Calculated properties

| Crystal | Symmetry | Theory | r2SCAN-calculated gap in the absence of spin-orbit effects [eV] | experiment |
|---|---|---|---|---|
| C<sub>22</sub>H<sub>18</sub>N<sub>4</sub>O<sub>2</sub> | P-1 | DFT (r2SCAN) | 1.57 | - |
| RbCu<sub>2</sub>VS<sub>4</sub> | Ama2 | DFT (r2SCAN) | 1.28 | band gap = 1.45 eV (optical measurement) |